{"compound": "Sc2MgB6", "space_group": "Pmma", "method": "DFT-r2SCAN", "calculated band gap [eV]": 0.00}
{"compound": "tetragonal V2O5", "space_group": "P4/n, #85", "method": "DFT-HSE06", "calculated band gap [eV]": 2.70, "experiment": "V2O5 (Pmmn): band gap = 2.06 eV (powder, diffuse reflectance)"}
{"compound": "K3Na(TeO3)2", "space_group": "P-3", "method": "DFT-HSE06", "calculated band gap [eV]": 4.56}
{"compound": "TlBaTiNbO6", "space_group": "R3m", "method": "DFT-r2SCAN", "calculated band gap [eV]": 1.66}
{"compound": "rhombohedral MgZr2Te3", "space_group": "R-3m, #166", "method": "DFT-HSE06", "calculated band gap [eV]": 0.00}
{"compound": "monoclinic Li3Ti3Ta2Co5Ge5", "space_group": "C2, #5", "method": "r2SCAN+rVV10", "calculated band gap [eV]": 1.31}
{"compound": "hexagonal Ca2Si", "space_group": "P6_3/mmc, #194", "method": "HSE06+D3", "calculated band gap [eV]": 0.66, "experiment": "Ca2Si (Pnma): band gap = 0.9 eV (298 K, from conductivity slope or optical absorption edge, not stated which)"}
{"compound": "cubic ScNiAs", "space_group": "F-43m, #216", "method": "DFT-r2SCAN", "calculated band gap [eV]": 0.58}